Au4In7Bi (Amm2, no. 38) by optB86b-vdW => density of states within about 0.4 eV of the Fermi energy 0.354 states/eV per atom
HfSnGe3SiN8 (Pm, no. 6) by PET-MAD-S 1.6 (machine-learned potential) => E_form -0.47 eV per atom
Ba2TiNbO6 (P4/mmm) by revPBE => density of states within about 0.4 eV of the Fermi energy 0.201 states/eV per atom
AgAlTe2 (R-3m, no. 166), (11-20)-oriented surface, 6.1 Å film by PBE => surface energy γ 0.42 J m⁻²
KTaO3 (Pm-3m, no. 221), nitrogen substitutional on oxygen, 4.17% N by r²SCAN => unit-cell parameter a 3.998 Å, ⟨dNN⟩ (dopant site, 2-fold coordination) 2.024 Å, relative change in volume per atom 0.605 %
Co2Ag (P-3m1, no. 164), gold substitutional on cobalt, 5.56% Au by PBE => unit-cell parameter a 2.680 Å, cell parameter along the c axis 6.573 Å, ⟨dNN⟩ (dopant site, 12-fold coordination) 2.740 Å, relative change in volume per atom 2.145 %
ZrMoS4 (P-6m2, no. 187), vanadium substitutional on zirconium, 1 in 4 by r²SCAN (remark: doubtful: it includes the strain energy of another functional's geometry) => energy of substitution 1.40 eV
hexagonal Ni3Sn, lead substitutional on tin, 1 in 6 by r²SCAN => density of states within about 0.4 eV of the Fermi energy 0.732 states/eV per atom
Al2AsSb (R3m, no. 160), neutral aluminum vacancy (next to 1 As and 3 Sb), 28-atom cell by PBEsol+D3 (remark: doubtful) => total magnetic moment per cell 0.141 Bohr magnetons, maximum site-projected spin moment 0.021 Bohr magnetons
pyrite-type PtSb2, tin substitutional on antimony, 1 in 16 by r²SCAN (remark: doubtful: it includes the strain energy of another functional's geometry) => energy of substitution 0.31 eV
Nb3MoS8 (Cm, no. 8), atomically thin sheet, 2 layers by PBE+D3(BJ) => density of states within about 0.2 eV of the Fermi energy 0.506 states/eV per atom
ZrTiSi4 (Amm2), (010) surface, 3.6 Å film by PET-OMAD-S (machine-learned potential) => surface energy γ 2.08 J m⁻²
hexagonal InN by PET-OMAD-S (machine-learned potential) => volume 15.5 Å³/atom [experiment: volume 15.39 Å³/atom (diffraction)]
CoAl3 (R-3m, no. 166), (11-20)-oriented surface, 4.2 Å film by r²SCAN => work function 4.21 eV
In2Al2N3P (Cm, no. 8), (0 1 0)-oriented surface, 5.3 Å film by r²SCAN => E_vac − E_CBM 4.32 eV
WAu3 (Fm-3m, no. 225) by RPBE (remark: doubtful) => density of states within about 0.4 eV of the Fermi energy 0.906 states/eV per atom
SnSiC2 (P63mc, no. 186), bismuth substitutional on tin, 25% Bi by WC => total magnetic moment per cell 1 Bohr magnetons, maximum site-projected spin moment 0.369 Bohr magnetons
Sr3CaMg8 (P3m1, no. 156) by PBEsol => volume 29.7 Å³/atom
HfTa2ZrSi4 (Pmm2, no. 25), niobium substitutional on tantalum (site 1 of 2), under +2% of biaxial strain in the (001) plane ({10-10} on the underlying hexagonal axes), 25% Nb by PBEsol => density of states within about 0.4 eV of the Fermi energy 0.487 states/eV per atom
hexagonal GdCl3, strontium substitutional on gadolinium, 16.7% Sr by LDA (remark: doubtful) => total magnetic moment per cell 34.46 Bohr magnetons, maximum site-projected spin moment 6.930 Bohr magnetons
In3P2As (P3m1, no. 156), (11-20)-oriented surface, 8.4 Å film by HSE06@PBE => computed Eg 1.70 eV
Sc2GaAlO6 (R3, no. 146), neutral interstitial lithium, 40-atom cell by PBEsol (remark: doubtful) => total magnetic moment per cell 0.001 Bohr magnetons, maximum site-projected spin moment 0.000 Bohr magnetons
Li4BaP2 (I41/amd, no. 141) by PBEsol => computed minimum direct band gap 1.302 eV
beta-Sn3N4 (P63/m), (0001) surface, 8.7 Å film by LAK => E_vac − E_CBM 5.66 eV
In4Se3S (Cm, no. 8) by r2SCAN+D3(BJ) => unit-cell parameter a 16.91 Å, unit cell dimension b 3.985 Å, cell parameter along the c axis 6.898 Å, mass per unit volume 5.253 g/cm^3, mean nearest-neighbour (NN) spacing 2.600 Å, angle between the a and c axes of the conventional cell 97.77 °
CdZnIn4O8 (F-43m) by PBEsol => unit-cell parameter a 9.050 Å
MoTeSe (C2/m, no. 12), atomically thin sheet, 1 layer by LDA => hole effective mass (harmonic mean over directions) 0.674 mₑ
PtPd2 (P-3m1, no. 164), lead substitutional on platinum, 11.1% Pb by PBEsol (remark: doubtful) => density of states within about 0.4 eV of the Fermi energy 1.387 states/eV per atom
MgCl2, sheet by LDA => E_vac − E_CBM 3.09 eV
SrAlSi (P-6m2, no. 187), (11-20)-oriented surface, 8.5 Å film by r²SCAN => mean nearest-neighbour (NN) spacing 2.731 Å, film thickness (nucleus to nucleus) 6.822 Å, separation of the closest pair of atoms 2.410 Å
TiTaAlC (P-3m1, no. 164), (10-10)-oriented surface, 13.3 Å film by PET-OMat-S (machine-learned potential) => surface energy γ 2.67 J m⁻²
Ti3Nb3Al2C4 (P-3m1), Zn substituting for Al, 25% Zn by PBE => density of states within about 0.4 eV of the Fermi energy 0.370 states/eV per atom